DFT results

N12-SX gives As1 Na1 Ni1 O4 (P-1) a computed widest gap near the Fermi level of 4.496 eV, a computed gap between filled and empty levels of 4.496 eV and a largest spin moment on one atom of 1.719 μB. DFT-HSE06 gives phosphorus on the oxygen site (site 2 of 3) in Al4 C1 O4 (Cmc2_1) (1/16 substitution) (remark: doubtful: the run may have ended in a false, metastable or unconverged electronic or spin state) a computed widest gap near the Fermi level of 1.204 eV, a net spin moment of the cell of 0.000 μB and a largest spin moment on one atom of 0.000 μB. HISS predicts that Bi substituting for Ti (site 2 of 2) in La4Ti3O12 (R-3) (1 in 6) has a computed widest gap near the Fermi level of 2.274 eV, a computed gap between filled and empty levels of 1.620 eV, a net spin moment of the cell of 1 μB and a largest spin moment on one atom of 0.178 μB. Measurements on undoped La4Ti3O12 (R-3) find a band gap of 3.9 eV (powder, diffuse reflectance). DFT (LDA) gives zirconium tin oxide (Zr3SnO8) (P-43m) a computed widest gap near the Fermi level of 3.982 eV and a computed gap between filled and empty levels of 3.982 eV. DD-RSH-CAM gives chromium on the tantalum site (site 1 of 2) in strontium tantalum oxide (SrTa4O11) (P6_322) (1/8 substitution) a computed widest gap near the Fermi level of 2.700 eV, a computed gap between filled and empty levels of 2.700 eV, a net spin moment of the cell of 1 μB and a largest spin moment on one atom of 1.533 μB. r²SCANh gives a neutral O interstitial in Ba3HfFe2O9 (P-3m1) (30-atom cell) (remark: doubtful: the run may have ended in a false, metastable or unconverged electronic or spin state) a computed widest gap near the Fermi level of 0.323 eV, a computed gap between filled and empty levels of 0.323 eV, a net spin moment of the cell of 8 μB and a largest spin moment on one atom of 3.635 μB. DFT (LDA) gives chlorine on the selenium site in sodium aluminum selenide (NaAlSe2) (I-42d) (1/16 substitution) (remark: doubtful: the moment doesn't fit the electron count, so bands are partly filled on this k-mesh) a computed widest gap near the Fermi level of 2.120 eV and a computed gap between filled and empty levels of 0.000 eV. DFT-HSE06 predicts that bismuth on the manganese site in thallium copper manganese selenide (TlCuMnSe2) (I-4m2) (1/5 substitution) (remark: not the ground state) has a computed widest gap near the Fermi level of 0.893 eV, a computed gap between filled and empty levels of 0.893 eV, a net spin moment of the cell of 19 μB and a largest spin moment on one atom of 4.461 μB. DFT-r2SCAN gives zinc on the vanadium site in scheelite ScVO4 (1/4 substitution) a computed widest gap near the Fermi level of 1.421 eV and a computed gap between filled and empty levels of 0.000 eV. When undoped ScVO4 (I41/amd) is measured, the optical gap is 3.49 eV (77 K, lowest band of the luminescence excitation spectrum). N12 gives neutral magnesium on the scandium site (site 1 of 2) in Mg3 O8 Sc2 Si1 (Cm) (cell size N_atoms = 28) a computed widest gap near the Fermi level of 3.668 eV and a computed gap between filled and empty levels of 0.298 eV. DFT-HSE06 predicts that cadmium tin sulfide (CdSn2S3) (Imm2) has a computed widest gap near the Fermi level of 0.850 eV and a computed gap between filled and empty levels of 0.850 eV. HSEsol gives ordered SnMoS2.5Se1.5 (Cm) a computed widest gap near the Fermi level of 0.759 eV and a computed gap between filled and empty levels of 0.759 eV. AM05 predicts that a neutral vacancy on the gallium sublattice (site 1 of 4) in ordered In0.5Ga0.5P0.875As0.125 (P1) (cell size N_atoms = 32) has a computed widest gap near the Fermi level of 0.718 eV and a computed gap between filled and empty levels of 0.000 eV. DFT-r2SCAN predicts that tellurium on the selenium site (site 3 of 4) in indium copper hafnium selenide (In2Cu2Hf3Se8) (P-1) (1/16 substitution) has a computed widest gap near the Fermi level of 0.777 eV and a computed gap between filled and empty levels of 0.777 eV. vdW-DF-cx predicts that bismuth on the phosphorus site (site 1 of 4) in β-ZnP2 (P2_1/c) (1/32 substitution) has a computed widest gap near the Fermi level of 0.407 eV and a computed gap between filled and empty levels of 0.407 eV. In the lab, undoped ZnP2 (black modification (type 2), P21/c) shows a band gap of 1.6 eV (single crystal, 2 K, from D exciton series, E perpendicular to c). r²SCAN+rVV10 predicts that neutral interstitial manganese in rubidium manganese selenide (Rb2Mn3Se4) (Ibam) (cell size N_atoms = 36) (remark: not the ground state) has a computed widest gap near the Fermi level of 0.694 eV and a computed gap between filled and empty levels of 0.000 eV. DFT-PBEsol gives a neutral vacancy on the fluorine sublattice (5-fold site) in cesium molybdenum fluoride (Cs2MoF5) (P4/mmm) (cell size N_atoms = 32) a computed widest gap near the Fermi level of 1.537 eV and a computed gap between filled and empty levels of 1.537 eV. rVV10 predicts that neutral interstitial scandium in Bi1 Sb1 Sc2 Te6 (Cm) (cell size N_atoms = 30) (remark: doubtful: the moment doesn't fit the electron count, so bands are partly filled on this k-mesh) has a computed widest gap near the Fermi level of 0.354 eV and a computed gap between filled and empty levels of 0.000 eV. DFT-HSE06 gives P substituting for S in Be2Zn3SSe4 (I-4m2) (1 in 5) a computed widest gap near the Fermi level of 1.952 eV, a computed gap between filled and empty levels of 0.668 eV, a net spin moment of the cell of 1 μB and a largest spin moment on one atom of 0.345 μB. DD-RSH-CAM predicts that a neutral F interstitial in RbGeSbBr6 (P312) (27-atom cell) has a computed widest gap near the Fermi level of 2.403 eV and a largest spin moment on one atom of 0.070 μB. HSEsol predicts that a neutral Ge-on-Si antisite (next to 3 Ge and 1 Si) in SiGe (P21/m) (48-atom cell) has a computed widest gap near the Fermi level of 0.975 eV and a computed gap between filled and empty levels of 0.975 eV. As measured, Si0.5Ge0.5 (alloy, amorphous) has an optical gap of 1.45 eV (film, hydrogenated a-Si,Ge:H, about 50 at.% Ge, glow discharge, Tauc plot). DFT-PBEsol gives tin on the tellurium site in sphalerite-type CdTe (1/16 substitution) a computed widest gap near the Fermi level of 0.310 eV and a computed gap between filled and empty levels of 0.000 eV. As measured, undoped CdTe (zincblende, F-43m) has a band gap of 1.56 eV (300 K). DFT-PBEsol predicts that Re substituting for Pb in galena (PbS) (Fm-3m) (1 in 16) (remark: doubtful: the moment doesn't fit the electron count, so bands are partly filled on this k-mesh) has a computed widest gap near the Fermi level of 0.332 eV and a computed gap between filled and empty levels of 0.000 eV. As measured, undoped PbS (galena, Fm-3m) has a band gap of 0.4 eV. r²SCAN+D3(BJ) predicts that Hf1 Pt4 S4 Se6 (Cm) has a computed widest gap near the Fermi level of 0.592 eV and a computed gap between filled and empty levels of 0.592 eV.